vdW-DF-C09 run on WTiO4 (Cmmm) finished: volume = 10.8 Å³ per atom
DFT-PBEsol run on orthorhombic Pb3SSe2SnTe (Pmmm) finished: highest zone-centre vibration of the computed cell = 180.3 cm⁻¹
DFT (LDA) run on tetragonal AsInNi6 (P4/mmm), Al_In, 1 of 4 replaced (remark: doubtful: it includes the strain energy of another functional's geometry) finished: substitution energy = -1.50 eV
DFT (LDA) run on 3R-moly disulfide (R3m), two-dimensional crystal, 2L finished: cleavage energy = 0.38 J/m²
DFT-HSE06 run on hexagonal lanthanum trichloride (P63/m), (0001)-oriented surface, film thickness 6.5 Å finished: calculated band gap = 5.43 eV [measured: bulk LaCl3 (P63/m): band gap = 7.0 eV]
optB88-vdW run on Li2GaAlGe2 (R3m), neutral Al-on-Ga antisite, 24-atom cell, from the pure elements (remark: doubtful: it includes the strain energy of another functional's geometry) finished: defect formation energy = -0.24 eV
r²SCAN+D3(BJ) run on H4SnN2F2 (C2/m) (remark: doubtful) finished: hole mass (harmonic mean over directions) = 0.982 m_e
PET-OMAD-S (machine-learned potential) run on trigonal STeW (P3m1), neutral V_W (site 1 of 4), supercell size: 36 atoms, reference: pure elements (remark: doubtful: it includes the strain energy of another functional's geometry) finished: defect formation energy = 1.61 eV